BeAg2TiSe4 in I-42m
functional: r2SCAN+D3(BJ)
remark: without LO-TO splitting
highest zone-center phonon frequency: 431 cm⁻¹

cuprous oxide in Pn-3m, +2% equibiaxial strain in (110)
functional: r2SCAN
remark: without LO-TO splitting
highest zone-center phonon frequency: 647 cm⁻¹
observed: unstrained Cu2O (cuprite, Pn-3m): highest zone-centre phonon = 605 cm⁻¹ (single crystal, infrared reflectance with Kramers-Kronig transformation)

ScMoV4 in F-43m
functional: HISS
remark: without LO-TO splitting
highest zone-center phonon frequency: 271 cm⁻¹

Ge5Si3 in Pm, +1.2% biaxial strain in the (001) plane
functional: MACE-MPA-0 (machine-learned potential)
remark: without LO-TO splitting
highest zone-center phonon frequency: 325 cm⁻¹

D022 VNi3 in I4/mmm, +0.8% [001] uniaxial strain
functional: MEAM (force field)
remark: without LO-TO splitting
highest zone-center phonon frequency: 423 cm⁻¹

MgPbSe2 in P-3m1
functional: optB88-vdW
remark: without LO-TO splitting
highest zone-center phonon frequency: 243 cm⁻¹

ordered BeS0.2Te0.8 in R3m, +2% equibiaxial strain in (10-10)
functional: SevenNet-l3i5 (machine-learned potential)
remark: without LO-TO splitting
highest zone-center phonon frequency: 507 cm⁻¹

BaRhGa3 in I4mm
functional: MACE-MPA-0 (machine-learned potential)
remark: without LO-TO splitting
highest zone-center phonon frequency: 165 cm⁻¹